NiGeS (space group P2_1/c); r2SCAN meta-GGA; formation enthalpy: -0.42 eV atom⁻¹
ZnNaP (space group P2_13); r²SCAN+rVV10; formation enthalpy: -0.45 eV atom⁻¹
HfInF7 (space group Amm2); r2SCAN meta-GGA; formation enthalpy: -3.46 eV atom⁻¹
Al3ZnPd4 (space group R-3m); r2SCAN meta-GGA; formation enthalpy: -0.82 eV atom⁻¹
LuOI (lutetium oxyiodide) (space group P4/nmm); HSE06+D3; formation enthalpy: -2.87 eV atom⁻¹
Pb5Cu3Na (space group P6/mmm); r2SCAN meta-GGA; formation enthalpy: 0.05 eV atom⁻¹
beta-molybdenum monoboride (space group Cmcm); r2SCAN meta-GGA; formation enthalpy: -0.51 eV atom⁻¹ [lab value: MoB (I41/amd): formation enthalpy = -104 kJ/mol (at 298 K)]
ZnKHF2 (space group P4/mmm); r2SCAN meta-GGA; formation enthalpy: -1.95 eV atom⁻¹
Rb2(NO3)Cl (space group R3m); DFT (PBEsol); formation enthalpy: -1.31 eV atom⁻¹
Pt3La7 (space group P6_3mc); r2SCAN meta-GGA; formation enthalpy: -0.84 eV atom⁻¹
WNbLiO6 (space group R3); HSE06 hybrid DFT; formation enthalpy: -2.41 eV atom⁻¹
LaSb2O4Cl (space group P4/mmm); r2SCAN meta-GGA; formation enthalpy: -2.12 eV atom⁻¹
Ba4SbTe2F7 (space group R3m); HSE06+D3; formation enthalpy: -3.23 eV atom⁻¹
LiYZnAl (space group F-43m); r2SCAN meta-GGA; formation enthalpy: -0.21 eV atom⁻¹
HgPb2P2 (space group P-3m1); r2SCAN meta-GGA; formation enthalpy: 0.02 eV atom⁻¹
CsBr2Cl (cesium dibromochloride) (space group Pmma); r²SCAN+rVV10; formation enthalpy: -1.16 eV atom⁻¹
HgGeTeO6 (space group P312); r2SCAN meta-GGA; formation enthalpy: -1.17 eV atom⁻¹
SrMg5 (space group P6/mmm); r2SCAN meta-GGA; formation enthalpy: -0.05 eV atom⁻¹
CdPd2Y (space group Fm-3m); r2SCAN meta-GGA; formation enthalpy: -0.75 eV atom⁻¹
BiSbTeS2 (space group R3m); r²SCAN+rVV10; formation enthalpy: -0.31 eV atom⁻¹
BiCdNi3S2 (space group R-3m); DFT (PBEsol); formation enthalpy: -0.37 eV atom⁻¹
Au2Ac (space group P6/mmm); r2SCAN meta-GGA; formation enthalpy: -0.92 eV atom⁻¹
MoTiK2O6 (space group P4mm); r2SCAN meta-GGA; formation enthalpy: -2.53 eV atom⁻¹
In3CsO5 (space group P2/m); r2SCAN meta-GGA; formation enthalpy: -1.70 eV atom⁻¹